DFT results

Compound & Symmetry & Case & Functional & Remark & Result & measured \\
\hline
B2 CoAl & Pm-3m & - & r2SCAN & - & mean atomic volume 11 Å³ per atom & - \\
ordered In$_{0.5}$Al$_{0.5}$N & No. 156 & uniaxial strain ∥ [0001]: +3% & HSE06 & - & calculated E$_{g}$^dir 1.470 eV & In0.5Al0.5N (alloy, wurtzite, P63mc): optical gap = 2.56 eV (film, sputtered on sapphire, degenerate n-type 10^20-10^21 cm-3, Burstein-Moss shifted) \\
Ge2 Hf1 O8 Zr1 & No. 82 & (100) biaxial strain, ε$_{∥}$ = +2.25%, ε$_{⊥}$ = 0 & PBEsol & - & ΔE vs. the undeformed cell 15.58 meV/atom; mean in-plane stress (negative in compression) 10.14 GPa & - \\
Bi1 Ge2 S8 Sb3 & No. 8 & - & rev-vdW-DF2 & - & electronic density of states near the Fermi level (within about 0.4 eV) 0.268 states/eV per atom & - \\
cubic Laves phase CaPd$_{2}$ & - & - & PBEsol & - & a-axis length 7.607 Å; D$_{calc}$ 7.633 g/cm^3; average nearest-neighbour interatomic distance 2.844 Å & a = 7.652 Å (C15) \\
barium lead zirconium oxide (BaPbZr$_{2}$O$_{6}$) & No. 25 & - & LDA & doubtful: it includes the strain energy of another functional's geometry & formation energy -3.2 eV per atom & - \\
ordered Hf$_{0.6}$Ti$_{0.4}$N & No. 166 & uniaxial strain ∥ [0001]: +1% & rev-vdW-DF2 & - & electronic density of states near the Fermi level (within about 0.2 eV) 0.360 states/eV per atom & - \\
AgCuAs2S2 & Pmn21 & +0.5% biaxial strain in the (001) plane & MACE-MPA-0 (machine-learned potential) & - & ΔE vs. the undeformed cell 0.157 meV/atom; mean in-plane stress (negative in compression) 0.225 GPa & - \\
ordered Sn$_{0.5}$Si$_{0.5}$O$_{2}$ & No. 14 & - & PBE & - & average electron effective mass 0.24 m_0 & - \\
ordered Ga$_{0.5}$Al$_{0.5}$N & No. 123 & - & PBEsol & - & C33 398.6 GPa; C44 254.4 GPa & - \\
half-Heusler HfNiSi & - & biaxially strained by -2.25% in the (001) plane & rSCAN & - & mean atomic volume 15 Å³ per atom & - \\
barium zirconium titanium oxide (Ba$_{3}$ZrTi$_{2}$O$_{9}$) & No. 123 & biaxially strained by +3% in the (100) plane & HSE03 & - & calculated band gap 2.9 eV & - \\
Hg3Zn & Pm-3m & - & PBEsol & doubtful & mean carrier speed at the Fermi energy 12.13 10⁵ m/s & - \\
Na4Mg2SeS3 & Fmm2 & +3% uniaxial strain along [010] & PBEsol & - & maximum first-shell bond length around magnesium 2.698 Å; average transverse strain -0.915 % & - \\
Bi2 Li2 S1 Se3 & No. 44 & - & PET-MAD-S 1.6 (machine-learned potential) & without LO-TO splitting & highest Γ-point phonon frequency 207 cm⁻¹ & - \\
β-gallium(III) nitride & - & - & LDA & - & mean atomic volume 11 Å³ per atom & GaN (P63mc): volume = 11.52 Å³/atom (diffraction) \\